- K2ZnTe2 in Ibam: HSE computed band gap 2.9 eV; vs experimental value: band gap 3.0 eV (powder, optical)
- PZnZr4 in No. 124: r²SCAN volume 19 Å³/atom
- SrH2 (strontium hydride) in No. 225: r²SCAN net magnetic moment 0.0 μB/atom
- Cu2InCrSe4 in Pm: r²SCAN volume 21 Å³/atom
- O4TaTi in No. 65: r2SCAN+rVV10 largest atomic moment 0.46 μB, magnetisation 0.15 T, size of the spin polarisation at Fermi level 74 %, lead of parallel spins over the best other order 22 meV per magnetic atom
- CaGe2Ir2 in No. 139: r2SCAN, for the best-conducting or the mean polarisation energy of the lowest plasmon for the best-conducting or the mean polarisation 16.04 eV
- Ba3HfS5 in No. 123: r2SCAN+rVV10 with independent particles and HSE06's gap electronic permittivity by independent particles 5.65, spread of the onset of absorption between polarisations 1.01 eV, limiting solar efficiency of a film 500 nm thick 17.0 %, absorption coefficient at 589 nm 2.43 per μm
- AsCs2LiO4 in No. 36: HSE formation energy -1.8 eV/atom
- HSSc in No. 187: r2SCAN+D4 formation energy -1.6 eV/atom
- Ba3O9Sb2Y in No. 71, gap: G0W0, wavelength: 285, thickness: 500: r²SCAN computed Kane energy of the transition across the least direct gap 1.79 eV
- Cl2NbO4Ta in No. 6: HSE06+D3 computed least direct gap 3.33 eV, density 5.48 g/cm³, energy above competing phases 14 meV/atom
- H8MnY in No. 119: r²SCAN net magnetic moment 0.0 μB/atom
- cubic Sn3Y: GGA-PBE net magnetic moment 0.0 μB/atom
- Ga2Se3 (digallium triselenide) in No. 12: HSE formation energy -0.5 eV/atom; vs experimental value: Ga2Se3 (cubic, F-43m): formation enthalpy -408.8 kJ/mol (298 K)
- C2N2S3Ti in No. 1: r2SCAN+rVV10 computed least direct gap 1.20 eV
- Ag2CdGeS4 in Pmn21: r2SCAN+rVV10 static dielectric constant 9
- hexagonal LiZnSb in P63mc: HSE computed band gap 0.9 eV
- Rh2Si2Th in No. 139: GGA-PBEsol density 9.82 g/cm³, states at Fermi level 0.55 per eV per atom
- AlCd4PS4 in No. 82: r²SCAN density-of-states mass of the electrons 0.17 mₑ, electron mass in the lightest direction 0.17 mₑ, electron mass in the heaviest direction 0.18 mₑ, electrons' distance to the next band at their edge 2.87 eV, density-of-states mass of the holes 4.18 mₑ, hole mass in the lightest direction 1.65 mₑ
- AgHgY in No. 47: r2SCAN+rVV10, from the Fermi surface mean plasma frequency 4.04 eV
- Hf4NiP2Te2 in No. 164: r2SCAN+rVV10 density 9.48 g/cm³, energy above competing phases 153 meV/atom, cohesive energy 5.84 eV/atom, states at Fermi level 0.39 per eV per atom
- Ag2CsO4V in No. 121: HSE computed least direct gap 3.13 eV
- CoF6Ge in No. 148: derived from r2SCAN+U and from harmonic phonons (PBEsol) harmonic heat capacity per volume at 298 K by PBEsol 2.86 MJ/(m³·K)
- Br4ClO3Y in No. 7: r2SCAN+rVV10 volume 23 Å³/atom
- F2NbS2 in No. 2: r²SCAN barrier to sliding 0.91 meV/Å², barrier to sliding, at the harder gap if there are two 0.91 meV/Å²
- NbW in No. 221: r²SCAN formation energy 0.0 eV/atom
- AgCdY2 in No. 123: r²SCAN density 6.62 g/cm³, energy above competing phases 5 meV/atom, cohesive energy 3.40 eV/atom, states at Fermi level 0.73 per eV per atom
- AlO6SbSr2 in No. 146: a calculation of effective masses (r2SCAN on HSE06's structure, without spin-orbit coupling) hole mass in the lightest direction 3.01 mₑ, hole mass in the heaviest direction 5.74 mₑ, holes' distance to the next band at their edge 0.24 eV, electrons' least distance to the next band, among the states near their edge 2.84 eV, holes' least distance to the next band, among the states near their edge 0.06 eV
- ClScTe in No. 59: r2SCAN+rVV10 formation energy -1.9 eV/atom
- Mg2B24C in P-4n2: r²SCAN computed band gap 2.7 eV
- SrLa4Ti4O15 in P321, (01-13) surface: r²SCAN surface energy 1.1 J/m2
- AgGaGeSe4 in No. 82: r²SCAN density 5.15 g/cm³, energy above competing phases -3 meV/atom, cohesive energy 3.26 eV/atom; vs experimental value: AgGaGeSe4 (tetragonal, I-42d): density 5.389 g/cm³ (calculated from X-ray cell)